* diiron arsenide (space group P4/nmm): r2SCAN meta-GGA average volume per atom 14.0 Å³/atom [experiment: volume 13.10 Å³/atom (diffraction)]
* iridium disulfide (space group Pnma): r²SCANh average volume per atom 16.6 Å³/atom [experiment: volume 16.54 Å³/atom (diffraction)]
* HfAg (space group P4/nmm): BEEF-vdW average volume per atom 20.0 Å³/atom
* FeSO4 (space group Pnma): DFT (PBEsol) average volume per atom 11.7 Å³/atom [experiment: volume 11.81 Å³/atom (293 K, diffraction)]
* Na6Si3OS8 (space group P21/c): r2SCAN meta-GGA average volume per atom 22.0 Å³/atom
* phosphoric acid (space group P2_1/c): optB86b-vdW average volume per atom 9.8 Å³/atom [experiment: volume 9.01 Å³/atom (295 K, diffraction)]
* gadolinium iron borate (space group R32): r2SCAN meta-GGA average volume per atom 10.0 Å³/atom [experiment: volume 9.87 Å³/atom (297 K, diffraction)]
* rock-salt cadmium oxide: HSE06+D3 average volume per atom 12.7 Å³/atom [experiment: volume 12.94 Å³/atom (diffraction)]
* YSAG (yttrium scandium aluminum garnet): r²SCAN+rVV10 average volume per atom 11.6 Å³/atom [experiment: volume 11.55 Å³/atom (diffraction)]
* monoclinic lanthanum vanadate: DFT-LDA average volume per atom 13.2 Å³/atom [experiment: volume 13.90 Å³/atom (293 K, diffraction)]
* Heusler Pd2TiSn (space group Fm-3m): AM05 average volume per atom 16.2 Å³/atom
* silicon: vdW-DF3-opt2 average volume per atom 20.2 Å³/atom [experiment: volume 20.02 Å³/atom (298 K, diffraction)]